Simulation summary

HSE06 run on barium triselenide [Pc] (remark: doubtful: it relaxed to a cell whose proportions differ from the given one's by over 8%) finished: computed band gap = 1.64 eV; vs measured: BaSe3 (P-421m): band gap = 1.6 eV (powder, optical absorption edge)
SCAN+rVV10 run on ScCuOS [P4/nmm] (remark: doubtful) finished: electron band mass = 1.50 m0
MACE-MPA-0 (machine-learned potential) run on Sr2CaPbTe4 [P2/m], uniaxially strained by +1.5% along [001] finished: lowest Γ-point phonon frequency excluding acoustic modes (imaginary reported as negative) = 42.64 cm-1
HSE03+SOC run on Ba4AgZn [P4/mmm] finished: computed band gap = 0.00 eV